Simulation summary

Zn2SrCl2F4 [#8] by AM05 (remark: doubtful) → reciprocal of the direction-averaged inverse hole effective mass 2.788 m0
CsAlSe3 [Cc] by PET-OMAD-S (machine-learned potential) → atomic volume 32.0 A^3/atom
Pt4ZnGe2 (platinum zinc germanide) [#123] by DFT (PBEsol) → calculated bandgap energy 0.00 eV
SrAl2Te4 (strontium aluminum telluride) [#97] by DFT (PBEsol) → formation energy -0.81 eV atom⁻¹
Al2InBSb4 [#156] by r2SCAN meta-GGA → DOS near E_F (about ±0.2 eV) 0.066 states/eV per atom
ordered Ge1.5Si1.5C [#25], at 6 GPa by rSCAN → DOS near E_F (about ±0.2 eV) 0.030 states/eV per atom
GaAl5InP4Sb3 [#8] by HSE06 hybrid DFT → calculated bandgap energy 0.96 eV
NaSrIrH6 (sodium strontium iridium hydride) [#216] by DFT-LDA → formation energy -0.78 eV atom⁻¹
Hf-Ru-Co-Ga compound HfRuCoGa [#216] by DFT-LDA → formation energy -0.61 eV atom⁻¹
ordered In0.75Ga0.25Sb [#25] by HISS+SOC → calculated bandgap energy 0.31 eV
InSiS3 [#162], +1% biaxial strain in the (0001) plane, other dimensions held by r2SCAN+D3(BJ) → lowest Γ-point phonon frequency excluding acoustic modes (imaginary reported as negative) 57.45 cm-1
inverse Heusler CoFe2Si [#216], +0.75% biaxial strain in the (001) plane by HISS (remark: doubtful) → atomic volume 11.8 A^3/atom
alpha-ThSi2-type lanthanum digermanide [#141], +1.5% uniaxial strain along [001] by MN15-L → calculated bandgap energy 0.00 eV [experiment: unstrained LaGe2 (ThSi2 type (tI12), I41/amd): band gap = 0 eV (a metal, no gap)]
cesium tin chloride [#140] by r2SCAN meta-GGA → atomic volume 34.2 A^3/atom [experiment: CsSnCl3 (Pm-3m): volume = 33.35 Å³/atom (diffraction)]
Cs3ClI2 [#164] by DFT (PBEsol) → c13 9.55 GPa, c33 14.96 GPa, c44 9.04 GPa, Voigt-Reuss-Hill Poisson ratio ν_VRH 0.304, longitudinal wave velocity of the polycrystalline aggregate 2.182 km/s, transverse elastic wave velocity in the polycrystal 1.158 km/s
zirconia [#166] by r2SCAN+D3(BJ) → lowest Γ-point phonon frequency excluding acoustic modes (imaginary reported as negative) 28.33 cm-1
MoTi2C2Si [#156] by PET-MAD-S 1.6 (machine-learned potential) → atomic volume 12.0 A^3/atom
WTaHf2S4Se4 [#12] by r2SCAN+D3(BJ) → atomic volume 21.6 A^3/atom
Au-Li compound Au4Li [#139] by DFT (PBEsol) → (ρλ)_c 14.66 10⁻¹⁶ Ω m²
ScBSe3 [#167] by DFT (PBEsol) (remark: without LO-TO splitting) → top zone-centre optical mode 721 cm-1
CuAlI4 [I-4] by DFT (PBEsol) (remark: doubtful) → c-axis phonon thermal conductivity κ_ph at T = 300 K 0.659 W m⁻¹ K⁻¹
silver aluminate [#33], -3.6% biaxial strain in the (001) plane by r2SCAN meta-GGA → atomic volume 12.2 A^3/atom [experiment: unstrained AgAlO2 (Pna21): volume = 12.73 Å³/atom (diffraction)]
Ba-Co-Ga compound Ba2CoGa [#160] by rev-vdW-DF2 → calculated bandgap energy 0.00 eV
BiSbSTeSe [#8] by rVV10 → atomic volume 30.4 A^3/atom